Calculated properties

At the HSE level, AlAs$_{3}$GaIn$_{2}$Sb (Cm) shows a volume of 27.1 Å³/atom. At the r²SCAN level, CsPbCO3F (P-6m2) (+1% biaxial strain in the (0001) plane) shows a volume of 18.3 Å³/atom. As measured, unstrained CsPbCO3F (P-6m2) has a volume of 18.35 Å³/atom (293 K, diffraction). At the vdW-DF3-opt2 level, GeTe$_{2}$ (Pbcn) (+6.75% shear strain between [100] and [001]) shows a strain-induced change in total energy of 9.185 meV atom⁻¹ and a tangential stress of 1.441 GPa. At the GGA-PBEsol level, AgAuZr (I4mm) (remark: without LO-TO splitting) shows a highest phonon wavenumber at q = 0 (without LO–TO splitting) of 198 1/cm. According to r²SCAN, BrCl$_{2}$F$_{4}$IK$_{4}$ (Amm2) (-4.5% biaxial strain in the (001) plane) has a lowest zone-center optical phonon frequency (negative if imaginary) of 46.13 1/cm, a mean electronic dielectric constant ε$_{∞}$ of 2.507 and a polarization-averaged long-wavelength refractive index of 1.583. At the DFT-LDA level, AuPdPtZr (Pmmm) shows a volume of 16.3 Å³/atom. According to DFT-LDA, BeTe (P-3m1) has a volume of 22.1 Å³/atom. At the HSE level, Co2C (Pnnm) (-0.75% biaxial strain in the (001) plane) shows a computed energy band gap of 0.00 eV. At the GGA-PBEsol level, Cu$_{4}$Lu$_{4}$O$_{4}$SSe$_{3}$ (P4mm) shows an electron band mass of 0.19 m_0. At the GGA-PBEsol level, CoFe$_{3}$Pd$_{2}$ (P4/mmm) shows a volume of 12.5 Å³/atom. At the r²SCAN level, Pb2SnZnSe4 (Pm) (on the lattice of Pb2SnZnS4) shows an average nearest-neighbor distance ⟨d$_{NN}$⟩ of 2.601 angstrom and a mean distance between the Se site and its first-shell neighbors of 2.653 angstrom. At the HSE level, Pt$_{3}$Re (I4/mmm) shows a ΔE$_{f}$ of -0.08 eV atom⁻¹. At the PET-MAD-S 1.6 (machine-learned potential) level, Cd$_{2}$F$_{6}$Zn (P$\bar{3}$m1) (remark: without LO-TO splitting) shows a highest phonon wavenumber at q = 0 (without LO–TO splitting) of 513 1/cm. According to LAK, Ag$_{2}$LiNbS$_{2}$Se$_{2}$ (P2) has a mixing enthalpy with respect to P$\bar{4}$2m LiAg$_{2}$NbSe$_{4}$ and P$\bar{4}$2m LiAg$_{2}$NbS$_{4}$ of -3.348 meV atom⁻¹. At the HISS level, CNb$_{2}$ (P$\bar{3}$m1) shows a lowest zone-center optical phonon frequency (negative if imaginary) of 170.8 1/cm. According to rMS-RPBEl, Be$_{2}$Cd$_{2}$SSe$_{3}$ (P3m1) has a reciprocal of the direction-averaged inverse hole effective mass of 0.431 m_0. According to DFT-LDA, V5WC3 (P3m1) has an average DOS within approximately ±0.2 eV of the Fermi level of 0.530 states/eV per atom. According to r²SCAN, F$_{6}$KRh (R$\bar{3}$) (remark: doubtful: two programs disagree under PBEsol) has a calculated density of 3.265 g/cm^3, an a-axis lattice constant of 5.407 angstrom and a mean distance d$_{avg}$ of the 6 nearest atoms from the K site of 2.699 angstrom. Experimentally, it has a = 7.406, c = 7.271 Å (single crystal, 158 K, single-crystal XRD). At the GGA-PBEsol level, PbTi4O9 (C2) (on the lattice of PbGe4O9) shows a lowest zone-center optical phonon frequency (negative if imaginary) of -25.29 1/cm. At the HSE level, HfN$_{3}$TiV (P3m1) shows an incompressibility of 274 GPa. At the sX-LDA level, tetragonal S$_{2}$Si (+1.6% biaxial strain in the (100) plane, other dimensions held) shows a computed direct gap E$_{g}$,dir of 3.914 eV. According to DFT-LDA, AuLaPdTi$_{2}$ (I4mm) has a volume of 20.3 Å³/atom. At the GGA-PBEsol level, AlCaLi (P$\bar{6}$2m) (remark: doubtful) shows an average DOS within approximately ±0.2 eV of the Fermi level of 1.021 states/eV per atom. At the TPSS level, HNaPRb (P3m1) (on the lattice of KNaPH) shows a computed energy band gap of 1.47 eV.